Computed values

When Cs2SeBr6 [#225] is calculated with GGA-PBEsol, the enthalpy of formation is -1.14 eV atom⁻¹.

When GeSi4C4Sn [P3m1] (-0.75% biaxial strain in the (0001) plane) is calculated with rev-vdW-DF2, the V/N is 13.2 Å^3/atom.

When Sn2InNi [#187] is calculated with MACE-MPA-0 (machine-learned potential), the B0 is 56 GPa.

Measurements on unstrained NbCu3S4 (P-43m) find a highest zone-centre phonon of 440 cm⁻¹ (infrared reflectivity). We ran r²SCAN on sulvanite NbCu3S4 [#215] (uniaxially strained by +1% along [001]) (remark: without LO-TO splitting) and found that its top zone-centre optical mode is 433 cm-1.

We ran GGA-PBE on Au3Li2H6 [#12] and found that its calculated density is 7.364 g/cc, its average nearest-neighbor distance is 1.752 Å, its lattice constant a is 5.400 Å, its b is 5.123 Å, its unit-cell parameter c is 10.31 Å and its cell angle beta (conventional cell) is 105.0 deg.

We ran LDA on TaWSe4 [C2/m] (remark: doubtful) and found that its electronic DOS in a window of about ±0.4 eV centered on the Fermi energy is 0.456 states/eV per atom.

When MoSTe [#160] (-1.5% isotropic strain within the (0001) plane) is calculated with r²SCAN, the computed energy gap is 0.51 eV.

When NiSiAs [#216] is calculated with GGA-PBE, the enthalpy of formation is -0.10 eV atom⁻¹.

We ran BLYP on ZrOS [I-4m2] (remark: doubtful: it includes the strain energy of another functional's geometry) and found that its enthalpy of formation is -2.20 eV atom⁻¹.

We ran LDA on AuCu3-type Sn3La (+2.25% strain along the [001] axis, no transverse cell relaxation) and found that its strain energy is 3.680 meV/atom and its tension-positive uniaxial stress is 1.896 GPa.

We ran r²SCAN on MnNbSi2 [#31] and found that its magnetization M is 0.45 Bohr magnetons per atom.

We ran GW (G0W0 from LDA) on TiGe [F-43m] (remark: doubtful: the step to a band edge, which was taken from another method's bands, may not hold here) and found that its computed minimum vertical band gap is 0.346 eV.